First-principles data

HSE06 predicts that a BeZn2STe2(10-10) slab (space group P63mc, #186) (t_film = 3.5 Å) has a calculated smallest valence-to-conduction band gap at the same k-point of 2.937 eV.
HISS predicts that a Pt dopant on a Ni site in LiZrNiIn (space group F-43m, #216) (substituted fraction x = 1/8) has a calculated widest gap in the density of states around EF of 0.682 eV and a calculated occupied-unoccupied gap of 0.682 eV.
SevenNet-l3i5 (machine-learned potential) predicts that BaIrO3 (space group C2/c, #15) has a formation energy of -1.56 eV atom⁻¹.
r2SCAN predicts that a neutral Ta-on-Mo antisite (site 1 of 3) in Ta3Mo3C4 (space group P4mm, #99) (40-atom simulation cell, with respect to the elemental phases) has an energy of formation of -0.68 eV.
SCAN0 predicts that a neutral missing As atom (next to 3 Al and 1 Ga) in GaAl3PAs3 (space group P3m1, #156) (32-atom host supercell) has a calculated occupied-unoccupied gap of 0.000 eV.
PBEsol predicts that a Fe8Pt(100) slab (space group I4/mmm, #139) (t_film = 17.1 Å) has a mean nearest-neighbour distance of 2.416 Å, a film thickness t from the outermost nuclear positions of 15.70 Å and a minimum interatomic distance of 2.356 Å.
PBEsol predicts that a neutral V vacancy (site 3 of 5) in V12AuGa3 (space group Pmmm) (32-atom cell) has a density of states N(E) averaged over approximately EF ± 0.4 eV of 1.306 states/eV per atom.
PBEsol predicts that Al substituting for Sb in rhombohedral Sb (space group R-3m) (1 in 32) has a ΔE_sub of 0.36 eV.
HSE06 predicts that a Pb5S3Te2(010) slab (space group R-3m, #166) (t_film = 4.3 Å) has an electron affinity (EA) of 3.03 eV.
PBEsol gives an In dopant on a Sn site (site 2 of 4) in Sn4SiGe5 (space group Cm, #8) (substituted fraction x = 1/12) a density of states N(E) averaged over approximately EF ± 0.4 eV of 0.131 states/eV per atom.
r2SCAN gives Heusler HfPd2Sn (space group Fm-3m) a unit-cell edge length a of 6.560 Å, a theoretical density of 12.00 g cm⁻³, a mean nearest-neighbour distance of 2.840 Å and a Pd–neighbour distance averaged over the 8 closest atoms of 2.840 Å. Measurements on it find a = 6.527 Å (cubic MnCu2Al-type full Heusler, 300 K, powder XRD).
AM05 predicts that the (010) surface of TiGeN2O (space group Cc) (6.0 Å film) (remark: doubtful: it includes the strain energy of another functional's geometry) has a surface energy per unit area of 1.36 J/m².